First-principles data

## monoclinic Au3Co3CuSc2 in Cm
DFT (PBEsol) results
remark: doubtful: the cell and its end members may not have kept one structure
energy relative to the composition-weighted average of Sc2Co3Cu4 and Sc2Co3Au4 in their Fmmm forms: -15.36 meV/atom

## Ge2Se3 in R-3m, Sb substituting for Se (6-fold site), 1 in 21
r2SCAN+rVV10 results
substitution energy E_sub: 0.71 eV

## cubic AlCrFeW in F-43m, Ga at the Al position (GaAl), substituted fraction x = 1/8
BEEF-vdW results
DOS within ~0.4 eV of E_F: 0.918 states/eV per atom
electron spin polarization in an energy window around E_F: -51.18 %
net magnetic moment of the simulation cell (spin only): 7.806 μ_B
largest local magnetic moment (spin contribution): 0.747 μ_B

## monoclinic palladium selenite in C2/m
optB86b-vdW results
calculated bandgap energy: 0.73 eV
expt.: PdSeO3 (P21/m): optical gap = 2.71 eV (nanostructure, 2 layers, UV-vis absorption)

## LaNi2In in Pmma, Hg substituting for In, 1 in 8
hybrid DFT (HSE06) results
DOS within ~0.4 eV of E_F: 0.417 states/eV per atom

## CaPtGe in P-62m
hybrid DFT (HSE06) results
remark: doubtful: it includes the strain energy of another functional's geometry
formation energy: -0.87 eV per atom

## tetragonal InPt2U2(100) slab in P42/mnm, 11.1-Å-thick slab
DFT (r2SCAN) results
DOS within ~0.2 eV of E_F: 1.096 states/eV per atom
electron spin polarization in an energy window around E_F: 29.10 %
largest local magnetic moment (spin contribution): 2.673 μ_B

## orthorhombic Mo3V(010) slab in Immm, 10.9-Å-thick slab
hybrid DFT (HSE06) results
calculated bandgap energy: 0.00 eV

## perovskite O3TiY in Pnma, Pt at the Ti position (PtTi), substituted fraction x = 1/8
hybrid DFT (HSE06) results
remark: doubtful: the run may have ended in a false, metastable or unconverged electronic or spin state
calculated energy of the lowest unoccupied state relative to the highest occupied state: 0.000 eV
net magnetic moment of the simulation cell (spin only): 4 μ_B
largest local magnetic moment (spin contribution): 0.721 μ_B

## orthorhombic Cd2SeTe2Zn in Cmc21
PET-MAD-S 1.6+D3(BJ) (machine-learned potential) results
Voigt–Reuss–Hill shear modulus: 16.63 GPa
VRH Young's modulus: 44.51 GPa
Poisson's ratio (Voigt–Reuss–Hill average): 0.338
polycrystalline P-wave velocity: 3.436 km/s
aggregate shear-wave velocity V_S: 1.698 km/s
Debye temperature (elastic): 182.7 K

## tetragonal Co2SnU2(100) slab in P4/mbm, 3.6-Å-thick slab
DFT (r2SCAN) results
remark: doubtful
net magnetization: 0.90 μ_B/atom

## tetragonal AuInTe2(001) slab in I-42m, 6.9-Å-thick slab
DFT (PBEsol) results
ionization energy: 5.68 eV

## triclinic Se9Te3W4 in P1
rVV10 results
calculated bandgap energy: 0.00 eV

## MgCrP2O7 in C2, As substituting for P, 25% As
GAM results
calculated energy of the lowest unoccupied state relative to the highest occupied state: 0.617 eV

## tetragonal CrRhTi2 in P4/mmm
hybrid DFT (HSE06) results
remark: doubtful: it includes the strain energy of another functional's geometry
formation energy: -0.33 eV per atom

## orthorhombic InScSe3Zn(110) slab in Cmcm, 11.2-Å-thick slab
hybrid DFT (HSE06) results
calculated bandgap energy: 2.38 eV